Simulation summary

Q: What does HSE06 give for Hg incorporated on the Al sublattice in sodalite-type tetracalcium trialuminate (1 out of 12)?
A: The computed largest eigenvalue gap in the neighborhood of the Fermi level is 3.686 eV, the computed energy gap between occupied and unoccupied states is 0.598 eV, the cell spin magnetic moment is 1 μB and the largest local spin magnetic moment μ_spin is 0.175 μB.

Q: What does r2SCAN give for C5 Ge2 Si3 (Imm2)?
A: The a-axis length is 2.907 Å, the b lattice parameter is 2.941 Å and the cell parameter along the c axis is 29.35 Å.

Task: estimate the r2SCAN result for a Se8 Si1 Ta4(001) slab (F-43m) (t_film = 5.2 Å).
Answer: E_vac − E_F 4.65 eV

Q: What does r²SCAN+SOC give for an In1 N1 Ti2(11-20) slab (R-3m) (t_film = 7.7 Å)?
A: The E_vac − E_F is 3.68 eV.

Task: estimate the HSE06 result for As incorporated on the Te sublattice (next to 4 Ge and 2 Sn) in Ge3 Se4 Sn3 Te2 (Cm) (1 out of 6) (remark: doubtful: it includes the strain energy of another functional's geometry).
Answer: ΔE_sub 0.58 eV

Task: estimate the LDA result for Bi incorporated on the Te sublattice in Ca1 Cu1 S1 Te2 Y1 (Cmcm) (1 out of 12) (remark: doubtful).
Answer: cell spin magnetic moment 0.185 μB and largest local spin magnetic moment μ_spin 0.076 μB

Task: estimate the PET-OMat-S (machine-learned potential) result for Rh4NiPt3Ge4 (P-43m).
Answer: atomic volume 15.9 A^3/atom

Q: What does LDA give for Ga substituting for Zn in MgZnO2 (I-42d) (under +0.75% of biaxial strain in the (001) plane, 1 in 8) (remark: doubtful: it includes the strain energy of another functional's geometry)?
A: The ΔE_sub is 0.15 eV.

Task: estimate the HSE06 result for P substituting for Te in Na3TeH (P63/mmc) (1 in 6) (remark: doubtful: it includes the strain energy of another functional's geometry).
Answer: ΔE_sub 3.30 eV

Q: What does SevenNet-0 (machine-learned potential) give for a neutral vacant O site in Cu3 O4 Sr1 (Pm-3n) (supercell size: 32 atoms, reference: pure elements)?
A: The E_f is 1.80 eV.

Q: What does HSE06 give for an Au1 Ca1 Ga2 Pd1(100) slab (P4/nmm) (t_film = 4.2 Å)?
A: The computed energy gap is 0.00 eV.

Q: What does MACE-MPA-0 (machine-learned potential) give for HfTa4Ti3Si4 (Amm2)?
A: The transverse elastic wave velocity in the polycrystal is 3.116 km/s and the Debye temperature (elastic) is 407.9 K.

Q: What does PBEsol give for RbMoBr6 (R-3m)?
A: The average DOS within approximately ±0.4 eV of the Fermi level is 0.499 states/eV per atom, the spin polarisation of the electronic states near the Fermi level is 74.48 % and the largest local spin magnetic moment μ_spin is 0.877 μB.

Q: What does HSE06 give for P incorporated on the S sublattice (site 1 of 3) in a sheet of S3 Se1 Ta1 W1 (1 out of 18) (remark: doubtful: it includes the strain energy of another functional's geometry)?
A: The ΔE_sub is 1.88 eV.

Q: What does r2SCAN give for F incorporated on the C sublattice (2-fold site) in magnesium sesquicarbide (Mg2C3) (P21/c) (1 out of 18)?
A: The computed energy gap between occupied and unoccupied states is 0.458 eV.

Q: What does r2SCAN give for P incorporated on the C sublattice (next to 3 Mo and 3 Ta) in C3 Mo5 N4 Ta2 (P-6m2) (16.7% P doping)?
A: The a-axis length is 2.932 Å, the cell parameter along the c axis is 20.23 Å, the mean dopant–neighbour distance over the 6 closest atoms is 2.485 Å and the relative change in volume per atom is 2.638 %.

Task: estimate the OFR2 result for As incorporated on the Se sublattice (site 2 of 4) in Ru1 Se8 Ta3 (Cm) (1 out of 16) (remark: doubtful: it includes the strain energy of another functional's geometry).
Answer: ΔE_sub 1.60 eV

Task: estimate the PBEsol result for the (100) surface of Ba2SnBi2 (Cmc21) (7.0 Å film).
Answer: surface energy σ 0.55 J/m^2

Q: What does r2SCAN give for V5Cr (Cmmm)?
A: The average DOS within approximately ±0.4 eV of the Fermi level is 1.308 states/eV per atom.

Q: What does r²SCAN+D3(BJ)-ATM give for a neutral In antisite on the Al site (next to 4 Sb) in Al1 In2 P1 Sb2 (P3m1) (supercell size: 48 atoms, reference: pure elements)?
A: The E_f is 0.14 eV.

Q: What does HSE06 give for a neutral Ag antisite on the Sc site (4-fold site) in Ag1 Sc6 Te2 (P-62m) (supercell size: 27 atoms, reference: pure elements) (remark: doubtful: it includes the strain energy of another functional's geometry)?
A: The E_f is 0.60 eV.

Q: What does r2SCAN give for Ir2 Pd1 Y4 (R-3m)?
A: The atomic volume is 22.8 A^3/atom.

Q: What does MGGAC give for a neutral vacant Cs site (10-fold site) in Cs4 S1 Se1 (R-3m) (24-site supercell)?
A: The cell spin magnetic moment is 1.003 μB and the largest local spin magnetic moment μ_spin is 0.089 μB.

Q: What does PET-OMat-S+D3(BJ) (machine-learned potential) give for a neutral I antisite on the Br site in Br1 I1 O2 Y2 (P4mm) (supercell size: 48 atoms, reference: pure elements)?
A: The E_f is 0.55 eV.

Q: What does MACE-MPA-0+D3(BJ) (machine-learned potential) give for Al2 Ga1 N3 (Cc)?
A: The ΔE_f is -1.24 eV/atom.

Task: estimate the PBEsol result for the (11-20) surface of BaMnPtO6 (P312) (5.1 Å film).
Answer: ionization potential (IP) 5.88 eV

Q: What does PBEsol give for a neutral vacant Ti site in Mo1 N4 Ti1 V2 (P3m1) (supercell size: 32 atoms, reference: pure elements)?
A: The E_f is 3.33 eV.

Task: estimate the HSE06 result for a Hf1 Mn2 P2(100) slab (I4/mmm) (t_film = 5.7 Å) (remark: doubtful: it includes the strain energy of another functional's geometry).
Answer: surface energy σ 0.66 J/m^2

Q: What does HSE06 give for a (100) film of Ga2 Nb2 Ti1 (thickness ≈ 14 Å, indices referred to the ordered cell, In substituted for the outermost Ga)?
A: The average DOS within approximately ±0.2 eV of the Fermi level is 0.395 states/eV per atom, the spin polarisation of the electronic states near the Fermi level is 0.25 % and the largest local spin magnetic moment μ_spin is 0.892 μB.

Q: What does r²SCAN0 give for Ca2PtO4 (Pbam)?
A: The computed largest eigenvalue gap in the neighborhood of the Fermi level is 3.935 eV and the computed energy gap between occupied and unoccupied states is 3.935 eV.

Measurements on undoped CuAlS2 (I-42d) find a band gap of 3.46 eV.
Q: What does HSE06 give for Pt incorporated on the Cu sublattice in chalcopyrite copper aluminum disulfide (1 out of 8)?
A: The computed largest eigenvalue gap in the neighborhood of the Fermi level is 1.904 eV, the computed energy gap between occupied and unoccupied states is 0.000 eV, the cell spin magnetic moment is 1 μB and the largest local spin magnetic moment μ_spin is 0.516 μB.

Task: estimate the r2SCAN result for Ni8 Ti1 Zr3 (Immm).
Answer: ρ_calc 7.989 g/cc, average nearest-neighbour interatomic distance 2.562 Å, a-axis length 4.520 Å, b lattice parameter 8.032 Å, cell parameter along the c axis 9.059 Å and mean Ti–neighbor distance (10 nearest neighbors) 2.591 Å